{"compound": "Ni2Si", "space_group": "Pnma", "system": "-2.25% biaxial strain in the (100) plane, other dimensions held", "method": "mBEEF", "electronic density of states near the Fermi level (within about 0.4 eV) [states/eV per atom]": 0.362}
{"compound": "AuCuSb", "space_group": "P213", "method": "r²SCAN", "electronic density of states near the Fermi level (within about 0.4 eV) [states/eV per atom]": 0.403}
{"compound": "W2BaO4", "space_group": "No. 141", "method": "BLYP", "electronic density of states near the Fermi level (within about 0.4 eV) [states/eV per atom]": 0.756}
{"compound": "InFeMn", "space_group": "No. 62", "method": "r²SCAN", "electronic density of states near the Fermi level (within about 0.4 eV) [states/eV per atom]": 0.523, "degree of spin polarisation around EF [%]": -40.17, "G_VRH [GPa]": 40.82, "E_Hill [GPa]": 107.6, "largest local spin magnetic moment μ_spin [Bohr magnetons]": 3.730, "νH": 0.318}
{"compound": "ordered Sn0.5Ge0.5Se0.5Te1.5", "space_group": "No. 36", "method": "rev-vdW-DF2", "electronic density of states near the Fermi level (within about 0.4 eV) [states/eV per atom]": 0.419}
{"compound": "BaGdFe4O7", "space_group": "I-4", "method": "GGA-PBEsol", "electronic density of states near the Fermi level (within about 0.4 eV) [states/eV per atom]": 0.578, "degree of spin polarisation around EF [%]": -94.71, "largest local spin magnetic moment μ_spin [Bohr magnetons]": 6.830}
{"compound": "L12 Pd3Fe", "space_group": "No. 221", "system": "(111)-layered antiferromagnetic order", "method": "r2SCAN+SOC", "electronic density of states near the Fermi level (within about 0.4 eV) [states/eV per atom]": 0.899, "largest local spin magnetic moment μ_spin [Bohr magnetons]": 3.573, "magnitude of the largest atomic orbital magnetic moment [Bohr magnetons]": 0.057, "energy relative to the ferromagnetically initialized state [meV per Fe atom]": 176.4, "measured": "Pd3Fe (ordered AuCu3 type, Pm-3m): ordered moment = 2.73 μB (for Fe)"}
{"compound": "Y7In2Se3", "space_group": "C2/m", "method": "LDA", "electronic density of states near the Fermi level (within about 0.4 eV) [states/eV per atom]": 0.889}
{"compound": "TlAuPd2", "space_group": "No. 221", "method": "WC", "electronic density of states near the Fermi level (within about 0.4 eV) [states/eV per atom]": 0.436}
{"compound": "RbFeCl3", "space_group": "Pm-3m", "system": "-1.5% uniaxial strain along [001]", "method": "PBEsol+SOC", "remark": "doubtful: the average over energy may be far from the value at the Fermi level itself, and can even change the other way", "electronic density of states near the Fermi level (within about 0.4 eV) [states/eV per atom]": 0.828}
{"compound": "La4GeP2Se", "space_group": "P-1", "method": "GGA-PBEsol", "electronic density of states near the Fermi level (within about 0.4 eV) [states/eV per atom]": 0.356, "total energy with respect to the P2/m-ordered phase [meV/atom]": 12.21}
{"compound": "KRbCd2Ru2Cl12", "space_group": "C2", "method": "r²SCAN", "electronic density of states near the Fermi level (within about 0.4 eV) [states/eV per atom]": 0.440, "degree of spin polarisation around EF [%]": -95.18, "largest local spin magnetic moment μ_spin [Bohr magnetons]": 0.788}
{"compound": "Ir2Ru4Mn3Hf3", "space_group": "No. 123", "method": "HSE", "electronic density of states near the Fermi level (within about 0.4 eV) [states/eV per atom]": 0.396, "degree of spin polarisation around EF [%]": 51.66, "largest local spin magnetic moment μ_spin [Bohr magnetons]": 4.242}
{"compound": "GaNiSe2", "space_group": "No. 38", "method": "BLYP", "electronic density of states near the Fermi level (within about 0.4 eV) [states/eV per atom]": 0.592}
{"compound": "Ru6TiGe6", "space_group": "No. 191", "system": "lattice parameters set to TiCo6Ge6 values", "method": "r²SCAN", "electronic density of states near the Fermi level (within about 0.4 eV) [states/eV per atom]": 0.686, "degree of spin polarisation around EF [%]": -0.72, "largest local spin magnetic moment μ_spin [Bohr magnetons]": 0.775}
{"compound": "AlNi12P3", "space_group": "No. 123", "method": "HSE", "electronic density of states near the Fermi level (within about 0.4 eV) [states/eV per atom]": 0.398}
{"compound": "Au4Ag3CdIn", "space_group": "P-1", "system": "P-1 order with 100% unlike pairs", "method": "HSEsol", "electronic density of states near the Fermi level (within about 0.4 eV) [states/eV per atom]": 0.237}
{"compound": "Sn3ZrTe8", "space_group": "No. 8", "method": "LDA", "electronic density of states near the Fermi level (within about 0.4 eV) [states/eV per atom]": 0.540}
{"compound": "Co3NbTaCa", "space_group": "No. 139", "method": "GGA-PBEsol", "electronic density of states near the Fermi level (within about 0.4 eV) [states/eV per atom]": 0.958, "degree of spin polarisation around EF [%]": 7.15, "G_VRH [GPa]": 48.02, "E_Hill [GPa]": 128.2, "second-order elastic constant C11 [GPa]": 231.7, "second-order elastic constant C12 [GPa]": 89.10}
{"compound": "In8N4P2SbAs", "space_group": "No. 8", "method": "HSE", "electronic density of states near the Fermi level (within about 0.4 eV) [states/eV per atom]": 0.092}
{"compound": "AgCuC8As6", "space_group": "No. 8", "method": "r2SCAN+D3(BJ)", "electronic density of states near the Fermi level (within about 0.4 eV) [states/eV per atom]": 0.229}
{"compound": "Y3MoO6", "space_group": "R-3", "method": "GGA-PBEsol", "remark": "doubtful: a missing or small moment may come from starting with too little spin, or none", "electronic density of states near the Fermi level (within about 0.4 eV) [states/eV per atom]": 0.598}
{"compound": "ordered Sn1.25Si0.75Pb", "space_group": "No. 156", "system": "pressure: 1 GPa", "method": "HSE", "electronic density of states near the Fermi level (within about 0.4 eV) [states/eV per atom]": 0.126}
{"compound": "Sn3Ta2Te10", "space_group": "No. 164", "method": "rev-vdW-DF2", "electronic density of states near the Fermi level (within about 0.4 eV) [states/eV per atom]": 0.624}
{"compound": "In6Sn3Te11Se", "space_group": "No. 8", "method": "LDA", "electronic density of states near the Fermi level (within about 0.4 eV) [states/eV per atom]": 0.301}
{"compound": "InB5AsSb5", "space_group": "P3m1", "method": "WC", "electronic density of states near the Fermi level (within about 0.4 eV) [states/eV per atom]": 0.102}
{"compound": "Mn2CuO4", "space_group": "No. 227", "system": "spin-parallel state", "method": "WC", "electronic density of states near the Fermi level (within about 0.4 eV) [states/eV per atom]": 0.404, "degree of spin polarisation around EF [%]": -81.64, "largest local spin magnetic moment μ_spin [Bohr magnetons]": 2.106}
{"compound": "Ni2PuSi2", "space_group": "No. 139", "method": "r²SCAN", "electronic density of states near the Fermi level (within about 0.4 eV) [states/eV per atom]": 1.032, "degree of spin polarisation around EF [%]": 0.53, "largest local spin magnetic moment μ_spin [Bohr magnetons]": 4.777}
{"compound": "Al8Cu2Ni2W3Ru", "space_group": "No. 69", "method": "r2SCAN+rVV10", "electronic density of states near the Fermi level (within about 0.4 eV) [states/eV per atom]": 0.477}
{"compound": "Al2CuAgIr2", "space_group": "No. 99", "method": "GGA-PBEsol", "electronic density of states near the Fermi level (within about 0.4 eV) [states/eV per atom]": 0.533}
{"compound": "ordered Hf0.2Ti0.8S2", "space_group": "No. 164", "system": "(0001) biaxial strain, ε = -3%", "method": "r2SCAN+D3(BJ)", "electronic density of states near the Fermi level (within about 0.4 eV) [states/eV per atom]": 0.149, "strain energy [meV/atom]": 22.70, "mean in-plane normal stress in the tension-positive convention [GPa]": -6.026}
{"compound": "V8Ga4BC3", "space_group": "R3m", "system": "+1.6% biaxial strain in the (0001) plane", "method": "GGA-PBEsol", "electronic density of states near the Fermi level (within about 0.4 eV) [states/eV per atom]": 0.553, "strain energy [meV/atom]": 5.925, "mean in-plane normal stress in the tension-positive convention [GPa]": 5.160}